{"compound": "Ag₄Mn₃NiO₈", "space_group": "C2/m", "method": "PBE+U", "highest spin moment of any atom [μ_B]": 3.940}
{"compound": "Cs2Cd2Br3F3", "space_group": "R-3m", "method": "PBEsol", "average volume per atom [A^3/atom]": 25}
{"compound": "K₃ZnH₅", "space_group": "I4/mcm", "system": "+1.5% biaxial strain in the (001) plane", "method": "PBEsol", "average volume per atom [A^3/atom]": 17, "experiment": "unstrained K3ZnH5 (I4/mcm): volume = 17.83 Å³/atom (diffraction)"}
{"compound": "ordered PbS₀.₅Se₀.₅", "space_group": "P3m1", "method": "PBEsol0", "calculated E_gap [eV]": 2.1, "experiment": "PbS0.5Se0.5 (alloy, Fm-3m): band gap = 0.33 eV (300 K)"}
{"compound": "LiCrS₂", "space_group": "C2/m", "method": "HSE06", "calculated E_gap [eV]": 2.1}
{"compound": "ordered Hg₀.₅Zn₀.₅Se", "space_group": "P3̄m1", "method": "rev-vdW-DF2", "calculated smallest valence-to-conduction band gap at the same k-point [eV]": 0.251}
{"compound": "B2 YMg", "method": "PET-MAD-S 1.6 (machine-learned potential)", "average volume per atom [A^3/atom]": 28, "experiment": "volume = 27.65 Å³/atom (diffraction)"}
{"compound": "zinc-blende Sn₀.₅Ge₀.₅", "method": "PBEsol", "average volume per atom [A^3/atom]": 29}
{"compound": "magnesium titanate (MgTiO₃)", "space_group": "C2/m", "method": "PBE", "calculated E_gap [eV]": 2.8, "experiment": "MgTiO3 (R-3): band gap = 3.7 eV (298 K)"}
{"compound": "Ti₂Ta₃C₃Sn₂", "space_group": "P3m1", "method": "PBEsol", "magnetization M [μ_B/atom]": 0.1}
{"compound": "Co₄OsN₄", "space_group": "P4̄3m", "system": "on the lattice of Mg4OsN4", "method": "PBEsol", "remark": "doubtful", "mean density of states in a window of roughly ±0.2 eV centred on EF [states/eV per atom]": 0.785, "spin polarisation in the vicinity of the Fermi level [%]": -53.30, "highest spin moment of any atom [μ_B]": 1.856}
{"compound": "sodium lanthanum titanate (NaLaTi₂O₆)", "space_group": "P4/mmm", "method": "SevenNet-l3i5 (machine-learned potential)", "average volume per atom [A^3/atom]": 12}
{"compound": "Mg₂ZrGeO₆", "space_group": "R3", "method": "SevenNet-0 (machine-learned potential)", "lowest ω_opt(Γ) (< 0 if imaginary) [cm⁻¹]": 156.9}
{"compound": "K₂NbBiO₆", "space_group": "R3", "method": "PBEsol", "ΔHf [eV/atom]": -1.9}
{"compound": "3R-copper indium oxide", "system": "+1% biaxial strain in the (10-10) plane", "method": "LDA", "average volume per atom [A^3/atom]": 14, "experiment": "unstrained CuInO2 (R-3m): volume = 13.60 Å³/atom (diffraction)"}
{"compound": "BaMnSb₂", "space_group": "I4/mmm", "system": "+3.6% shear strain between [110] and [001]", "method": "PBE", "remark": "not the ground state", "average nearest-neighbor distance [Å]": 3.049, "minimum first-shell distance around Sb [Å]": 2.731, "distance from antimony to the furthest atom in its first coordination sphere [Å]": 3.174}
{"compound": "Pb₃SnNb₂O₉", "space_group": "P3̄m1", "system": "on the lattice of Ba3SnNb2O9", "method": "PBEsol", "average nearest-neighbor distance [Å]": 2.103, "average Pb-site bond length (first coordination sphere) [Å]": 2.825}
{"compound": "InGa₃Se₂S₂", "space_group": "P3m1", "system": "-1% uniaxial strain along [11-20]", "method": "HSE06@PBE", "calculated smallest valence-to-conduction band gap at the same k-point [eV]": 1.656}
{"compound": "ordered W₀.₅Mo₀.₅O₃", "space_group": "P4/mmm", "method": "r2SCAN", "unit cell dimension a [Å]": 3.801, "length of lattice vector c [Å]": 7.602, "theoretical density [g cm⁻³]": 5.682, "average nearest-neighbor distance [Å]": 1.899, "minimum first-shell distance around W [Å]": 1.900, "distance from tungsten to the furthest atom in its first coordination sphere [Å]": 1.905}
{"compound": "Ca2In3As3", "space_group": "P4mm", "system": "+0.5% uniaxial strain along [110]", "method": "LDA", "calculated E_gap [eV]": 0.0}
{"compound": "In₈Te₄Se₃S", "system": "sheet, +0.75% biaxial strain in its plane", "method": "PBE0@PBE", "remark": "doubtful", "ionization energy [eV]": 6.1}
{"compound": "TaSiCSn", "space_group": "Pmm2", "system": "-2.4% biaxial strain in the (001) plane, other dimensions held", "method": "PET-OMat-S (machine-learned potential)", "strain-induced change in total energy [meV per atom]": 17.41, "average in-plane normal stress (+ tensile, − compressive) [GPa]": -7.127}
{"compound": "In3Ga3AsSb5", "space_group": "Cm", "method": "PET-OMAD-S (machine-learned potential)", "remark": "without LO-TO splitting", "highest phonon wavenumber at q = 0 (without LO–TO splitting) [cm⁻¹]": 231}
{"compound": "CoNiGe₂Si₂", "space_group": "R3̄m", "method": "PW91", "average volume per atom [A^3/atom]": 14}
{"compound": "CsLaAl₂Ge₂", "space_group": "Pmm2", "system": "+2.4% biaxial strain in the (001) plane", "method": "PBE", "average volume per atom [A^3/atom]": 29}
{"compound": "ZnB₄Ge", "space_group": "Pmmm", "system": "at 6 GPa", "method": "PBE", "mean density of states in a window of roughly ±0.2 eV centred on EF [states/eV per atom]": 0.191}
{"compound": "Sn2GeSi", "space_group": "P-4m2", "method": "PBEsol", "average volume per atom [A^3/atom]": 28}
{"compound": "cadmium germanium phosphide (CdGeP₂)", "space_group": "R3m", "method": "optB86b-vdW", "average volume per atom [A^3/atom]": 24, "experiment": "CdGeP2 (I-42d): volume = 22.15 Å³/atom (diffraction)"}
{"compound": "ScB5N6", "space_group": "P-62m", "method": "HSE06", "calculated E_gap [eV]": 3.8}
{"compound": "MgMnAs2", "space_group": "R3m", "system": "on the lattice of MgIrAs2", "method": "PBE", "magnetization M [μ_B/atom]": 0.8}
{"compound": "Hf₂Si₂SeS", "space_group": "P4mm", "system": "+0.5% uniaxial strain along [001]", "method": "PBE", "calculated E_gap [eV]": 0.0}
{"compound": "NbTaRuCo₅", "space_group": "Pmm2", "system": "at 2.5 GPa", "method": "r2SCAN", "mean density of states in a window of roughly ±0.2 eV centred on EF [states/eV per atom]": 0.787}